Simulation summary

| compound | space group | system | theory | result | experimental value |
|---|---|---|---|---|---|
| cubic F6Ga2MoNa | Fm-3m | - | sX-LDA | net magnetic moment μ 0.30 Bohr magnetons per atom | - |
| ScTiHf2Pd12 | I4/mmm | -1.5% uniaxial strain along [100], other dimensions held | SOGGA | electronic density of states near the Fermi level (within about 0.4 eV) 0.192 states/eV per atom; strain energy 3.995 meV/atom; σ (uniaxial, tension positive) -5.722 GPa | - |
| rhombohedral C3I3N3 | R-3c | - | HSE06+D3 | V/N 23.6 Å³/atom | - |
| trigonal Cl6CrMgRb | P312 | - | r²SCAN | max. atomic spin moment m_s 2.948 μ_B | - |
| hexagonal KLuO2 | P6_3/mmc | external pressure of 10 GPa | HSE06 | theoretical lowest direct band-gap energy E_dir 6.053 eV | - |
| cubic C3CsMnN3 | Fm-3m | [111] axis strained uniaxially by -0.75% | OFR2 | electronic density of states near the Fermi level (within about 0.4 eV) 0.225 states/eV per atom; spin polarisation in the vicinity of the Fermi level -97.73 %; max. atomic spin moment m_s 1.470 μ_B | - |
| tetragonal Ag2CuFeO8Sb2 | P-4 | - | GGA-PBEsol | V/N 14.5 Å³/atom | - |
| tetragonal Cr5V3 | P4/mmm | ε_biax = -1% in the (110) plane | r²SCAN | unit-cell edge length a 2.869 angstrom; c-axis length 11.45 angstrom; density 7.276 g cm⁻³; average nearest-neighbor distance 2.441 angstrom; shortest V nearest-neighbour distance 2.463 angstrom; maximum first-shell bond length around vanadium 2.535 angstrom | - |
| Pb3Hg3S4Te2 | P3m1 | - | r²SCAN | theoretical band gap E_g 0.00 eV | - |
| triclinic C5H4N2O3S2 | P-1 | - | rVV10 | V/N 10.9 Å³/atom | volume = 11.38 Å³/atom (293 K, diffraction) |
| cubic CuPt2 | Fd-3m | - | HSE06 | electronic density of states near the Fermi level (within about 0.2 eV) 0.290 states/eV per atom | - |
| Ir2PbGa2 | P63/mmc | - | r2SCAN+rVV10 | E_f -0.15 eV atom⁻¹ | - |